With SCAN, we obtain for NaCaP (#216) a volume of 26 Å³/atom.
With HSE06, we obtain for Be3N2 (P63/mmc) (+2.4% biaxial strain in the (0001) plane) a volume of 7 Å³/atom. In experiments on unstrained Be3N2 (Ia-3), the volume is 6.75 Å³/atom (diffraction).
With LDA, we obtain for β-CdP2 (P43212) a volume of 22 Å³/atom. Experiment gives CdP2 (P43212) a volume of 23.04 Å³/atom (diffraction).
With SevenNet-l3i5 (machine-learned potential), we obtain for Nb2TaMo4 (R3m) a volume of 17 Å³/atom.
Calculations on W$_2$IrRu (#123) with MS-PBEl yield a volume of 15 Å³/atom.
With r2SCAN, we obtain for NiGe2 (Pnnm) a volume of 15 Å³/atom.
With PET-OMat-S (machine-learned potential), we obtain for HfS$_2$ (#227) a volume of 23 Å³/atom.
Calculations on In2AlBP4 (Amm2) with r2SCAN yield a volume of 21 Å³/atom.
Calculations on MnV$_3$Se$_8$ (#164) with r2SCAN+rVV10 yield a volume of 21 Å³/atom.
With MACE-MPA-0 (machine-learned potential), we obtain for MoNi2Si3 (R3m) a volume of 14 Å³/atom.
With PET-OMAD-S (machine-learned potential), we obtain for MgTe (#136) a volume of 35 Å³/atom. In the lab, MgTe (P63mc) shows a volume of 32.42 Å³/atom (diffraction).
With r2SCAN, we obtain for beta-Pt$_2$Si a volume of 15 Å³/atom. Experiment gives Pt2Si (I4/mmm) a volume of 15.49 Å³/atom (diffraction).
Calculations on Al$_3$PAsSb (#20) (at 4.5 GPa) with r2SCAN yield a volume of 23 Å³/atom.
With HSE06, we obtain for Sc$_2$Co (#140) a volume of 19 Å³/atom. In the lab, it shows a volume of 19.04 Å³/atom (diffraction).
With rSCAN, we obtain for ZrTe (P-6m2) a volume of 24 Å³/atom. When it is measured, the volume is 23.63 Å³/atom (diffraction).
With LAK, we obtain for CoGe$_2$ (#225) a volume of 15 Å³/atom.
With r2SCAN, we obtain for Ta3W2Rh (P4/mmm) a volume of 17 Å³/atom.
With PBEsol, we obtain for Sr$_2$BN$_2$Cl (#166) a volume of 20 Å³/atom. In the lab, Sr2BN2Cl (Pnma) shows a volume of 19.73 Å³/atom (diffraction).
With r2SCAN+D3(BJ), we obtain for Cs$_2$NaInCl$_6$ (#225) a volume of 29 Å³/atom.
Calculations on MgGdPtGe$_2$ (#119) with SevenNet-l3i5 (machine-learned potential) yield a volume of 19 Å³/atom.
Calculations on SiSSe (#9) with PBEsol yield a volume of 24 Å³/atom.
With vdW-DF, we obtain for Mg2Hg4Se5Te (P3m1) a volume of 31 Å³/atom.
With PET-OMAD-S (machine-learned potential), we obtain for ordered Mo$_{0.75}$W$_{0.25}$O$_3$ (#1) (+1.5% biaxial strain in the (001) plane) a volume of 14 Å³/atom.
With GFN1-xTB (tight binding), we obtain for wurtzite InP (P63mc) (+0.75% uniaxial strain along [1-100]) a volume of 27 Å³/atom. Measurements on unstrained InP (F-43m) find a volume of 25.27 Å³/atom (diffraction).
Calculations on Nb$_3$Ru (#225) with SOGGA yield a volume of 16 Å³/atom.
With r2SCAN+SOC, we obtain for LaPdGaN (#129) a volume of 18 Å³/atom.
Calculations on SbGaS$_3$ (#161) with HSE06 yield a volume of 23 Å³/atom.
Calculations on LaTlSeTe (#160) with MS0 yield a volume of 35 Å³/atom.
With PET-OMAD-S (machine-learned potential), we obtain for TaSi$_2$ (#63) (remark: doubtful: it relaxed to a cell whose proportions differ from the given one's by over 8%) a volume of 15 Å³/atom. In experiments on TaSi2 (P6422), the volume is 14.47 Å³/atom (diffraction).
With r2SCAN-L, we obtain for ScInSe2 (P63/mmc) (-2% biaxial strain in the (0001) plane) a volume of 25 Å³/atom.
With PBEsol, we obtain for Ca$_2$La$_4$PdPt$_5$ (#139) a volume of 23 Å³/atom.
With MACE-MPA-0 (machine-learned potential), we obtain for CaAgBiO4 (I-4) a volume of 22 Å³/atom.